Compound; Space group; System; Functional; Remark; Result; experiment
InGaAlP₃; Imm2, no. 44; +2% biaxial strain in the (001) plane; PET-OMAD-S (machine-learned potential); -; average volume per atom 22.3 Å³ per atom; -
WMo2GeSi5; Cm; -; MACE-MPA-0 (machine-learned potential); -; enthalpy of formation -0.39 eV/atom; -
PdSiAs; F-43m, no. 216; -; MACE-MPA-0 (machine-learned potential); without LO-TO splitting; highest optical phonon frequency at Γ 177 cm-1; -
MnPt5Ni6; P4/mmm; -; PET-OMat-S (machine-learned potential); -; enthalpy of formation -0.09 eV/atom; -
TiCo6Ge6; P6/mmm; -; DFT-PBE; -; average volume per atom 13.1 Å³ per atom; -
Sr2TiSnO6; I4/m; +1.6% uniaxial strain along [100], other dimensions held; r2SCANh; -; theoretical direct gap Eg,dir 4.330 eV; -
YTe; P-6m2, no. 187; +1.5% biaxial strain in the (0001) plane; DFT-PBE; -; average volume per atom 30.0 Å³ per atom; unstrained YTe (Fm-3m): volume = 28.57 Å³/atom (diffraction)
InSbSe₂Te; -; two-dimensional (2D) nanosheet, on the lattice of BiSbSe2Te; DFT-PBEsol; -; theoretical Eg 0.65 eV; -
VNi2; I4/mmm; -; DFT (LDA); doubtful: it includes the strain energy of another functional's geometry; enthalpy of formation -0.20 eV/atom; -
α-LiAlO₂; R-3m, no. 166; -; CHGNet 0.3.0+D3(BJ) (machine-learned potential); -; average volume per atom 8.0 Å³ per atom; LiAlO2 (P41212): volume = 10.52 Å³/atom (diffraction)
In₄GaAlSb₆; Cm, no. 8; -; PET-OMat-S+D3(BJ) (machine-learned potential); -; enthalpy of formation -0.03 eV/atom; -
B2 NiGa; Pm-3m, no. 221; -; MACE-MPA-0 (machine-learned potential); -; "arithmetic mean of the Voigt and Reuss shear moduli 35.33 GPa; E_VRH 98.47 GPa; C11 168.4 GPa; C12 147.4 GPa; C44 74.63 GPa; isotropic Poisson ratio (VRH) 0.394"; -
La2FeAlO6; P4/mmm; -; TPSS; doubtful; largest local spin magnetic moment μ_spin 2.108 Bohr magnetons; -
beta′-MoO₃; P2₁/c, no. 14; -; PBE0; -; theoretical direct gap Eg,dir 3.238 eV; MoO3 (orthorhombic alpha-MoO3, Pnma): smallest direct gap = 3.2 eV (nanostructure, diffuse reflectance spectroscopy)
MgSc2C2; P-6m2; -0.5% biaxial strain in the (0001) plane; AM05; -; minimum optical phonon frequency ω_min at the Γ point (imaginary modes negative) 109.6 cm-1; -
ordered Ga₀.₂Al₀.₈P; Imm2, no. 44; -; DFT-PBEsol; -; B0 86 GPa; -